Calculated properties

With HSE06 hybrid DFT, we obtain for In$_5$Ni$_2$ (C2/m, No. 12) a V/N of 20.6 A^3/atom.

With r2SCAN+rVV10, we obtain for epsilon-MoO$_3$ (ε$_{biax}$ = -1.5% in the (001) plane) a V/N of 12.2 A^3/atom. Measurements on unstrained MoO3 (Pnma) find a volume of 12.69 Å³/atom (diffraction).

With Stillinger-Weber (force field), we obtain for SSeZn$_2$ (Cm, No. 8) (-0.5% uniaxial strain parallel to [100]) a V/N of 21.4 A^3/atom.

With r2SCAN meta-GGA, we obtain for scheelite-type YVO4 (I41/a) a V/N of 11.8 A^3/atom. When YVO4 (I41/amd) is measured, the volume is 13.28 Å³/atom (diffraction).